Simulation summary

compound	symmetry	case	functional	volume [Å3/atom]	experiment
rock-salt VN	Fm-3m	at 8 GPa	GFN1-xTB (tight binding)	7.9	VN (Fm-3m) at ambient pressure: volume = 8.79 Å³/atom (diffraction)
MgBi2O4	No. 12	at 6 GPa	SevenNet-l3i5 (machine-learned potential)	13.3	-